Computed values

Compound & Space group & Case & Functional & Remark & Result & expt. \\
\hline
In2AsAl2N5 & R3m & - & PET-OMat-S (machine-learned potential) & - & bulk modulus K 128 GPa & - \\
ScRuNi2O6 & R3, No. 146 & using the ScRuFe2O6 cell parameters & GGA-PBE & doubtful: the result may have an error that comes from the set-up or the analysis & average distance from the Ni site to the atoms in its nearest-neighbour shell 2.051 Å & - \\
NbMoSe3Te & P3m1, No. 156 & - & GGA-PBE & - & density of electronic states g(E) within roughly 0.2 eV on either side of the Fermi level 0.655 states/eV per atom & - \\
WS2 & - & sheet, +0.5% uniaxial strain along a shortest lattice vector & r2SCAN meta-GGA & - & lowest zone-centre optic mode frequency (negative when imaginary) 292.6 cm^-1 & - \\
MnFeCoSn & F-43m & on the lattice of MnFeCoGa & GGA-PBE & - & density of electronic states g(E) within roughly 0.2 eV on either side of the Fermi level 0.623 states/eV per atom; mean Fermi velocity ⟨v_F⟩ 1.796 10⁵ m/s; spin polarization near E_F 85.71 %; largest single-site spin moment (m_max) 2.562 Bohr magnetons & - \\
PbBr2 & Cmce, No. 64 & biaxially strained by +3% in the (001) plane, cell otherwise fixed & rev-vdW-DF2 & - & elastic strain energy 6.804 meV atom⁻¹; average in-plane stress (tensile positive) 1.022 GPa & - \\
BiScO3 & Pm-3m, No. 221 & - & LAK & - & volume 13.7 Å^3/atom & BiScO3 (C2): volume 13.73 Å³/atom (diffraction) \\
CdGa2GeN4 & I-4, No. 82 & (001) plane strained biaxially by +1.5% & GGA-PBEsol & - & unit-cell parameter a 4.660 Å; unit-cell parameter c 9.080 Å; ρ 6.408 g cm⁻³; average distance from each atom to its closest neighbor 1.951 Å; shortest Ge nearest-neighbour distance 1.895 Å; longest Ge–neighbour distance in the first coordination sphere 1.895 Å & - \\
GeSn5 & P3m1 & - & GFN1-xTB (tight binding) & - & volume 32.3 Å^3/atom & - \\
In2NP & P3m1, No. 156 & - & GGA-PBEsol & - & volume 20.1 Å^3/atom & - \\
Fe3Pt6Ni2Ag & C2/m & - & GGA-PBE & - & unit-cell parameter a 9.328 Å; b-axis lattice constant 5.536 Å; unit-cell parameter c 6.658 Å; ρ 15.11 g cm⁻³; average distance from each atom to its closest neighbor 2.652 Å; angle between the a and c axes of the conventional cell 92.43 deg & - \\
Ga2AlP3 & P3m1, No. 156 & - & GGA-PBEsol & without LO-TO splitting & top zone-centre optical mode 439 cm^-1 & - \\
Bi3InN4 & I4/mmm & - & GGA-PBEsol & - & density of electronic states g(E) within roughly 0.2 eV on either side of the Fermi level 0.100 states/eV per atom & - \\
PbF4 & I4/mmm & - & PBE+D3(BJ) & - & lowest zone-centre optic mode frequency (negative when imaginary) 108.7 cm^-1; mean high-frequency relative permittivity 3.016; directionally averaged long-wavelength refractive index 1.737 & - \\
BaSbCl & Cc, No. 9 & +1.5% strain along [010], no Poisson relaxation & SevenNet-0+D3(BJ) (machine-learned potential) & doubtful: it relaxed to a cell whose proportions differ from the given one's by over 8%; without LO-TO splitting & top zone-centre optical mode 172 cm^-1 & - \\
Ti6O & P-31m, No. 162 & - & GGA-PBEsol & - & formation energy from the elements -0.87 eV/atom & - \\
Mg2CdZnS4 & I-42m & -1.2% biaxial strain in the (001) plane & HSE06@PBE & - & calculated minimum direct energy gap 3.293 eV & - \\
SnGe3S4 & Cmmm & - & SevenNet-0 (machine-learned potential) & - & lowest zone-centre optic mode frequency (negative when imaginary) -178.9 cm^-1 & - \\
YGa2InN4 & I-4m2, No. 119 & - & GGA-PBEsol & - & formation energy from the elements -0.42 eV/atom & - \\
MoTiTe4 & P4/mmm & -0.75% biaxial strain in the (001) plane & SevenNet-0 (machine-learned potential) & - & elastic strain energy 1.316 meV atom⁻¹; average in-plane stress (tensile positive) -1.108 GPa & - \\
YTiGe & P4/nmm, No. 129 & - & revPBE & - & calculated band gap 0.00 eV & - \\
Ga2NAs & Cm & +1% biaxial strain in the (001) plane, other dimensions held & r2SCAN+D4 & - & calculated band gap 0.00 eV & - \\
Ga2Al2SnO8 & C2/m & +2% biaxial strain in the (100) plane & r2SCAN meta-GGA & - & unit-cell parameter a 11.80 Å; b-axis lattice constant 3.116 Å; unit-cell parameter c 9.656 Å; ρ 4.965 g cm⁻³; average distance from each atom to its closest neighbor 1.854 Å; shortest Ga nearest-neighbour distance 1.946 Å & - \\
CsMnBi & P4/nmm, No. 129 & using the RbMnBi cell parameters & GGA-PBE & - & largest single-site spin moment (m_max) 3.855 Bohr magnetons & CsMnBi (P4/nmm): ordered moment 4.33 μB (for Mn, at 8.5 K, by neutron diffraction, on a powder) \\